crystal & symmetry & theory & volume [Å³ per atom] & measured \\
\hline
TiGe₂NbO₆ & P1, #1 & DFT (r2SCAN) & 15 & - \\
K12Ti12TeS29 & C2 & r²SCANh & 25 & - \\
CePt₈ & P-31m, #162 & DFT (r2SCAN) & 16 & - \\
tetragonal zircon BiVO₄ & I4₁/amd, #141 & r²SCAN+U & 14 & volume = 14.63 Å³/atom (diffraction) \\
Cu2CdTiO4 & I-42m & DFT (r2SCAN) & 12 & - \\
CdZn₃(SeH)Se₃Cl & P2₁/m, #11 & HSE06+D3 & 22 & - \\
Ba₃In₂As₄ & Pnnm, #58 & HSEsol & 32 & - \\
Ti3VO8 & C222 & r²SCAN+U & 11 & - \\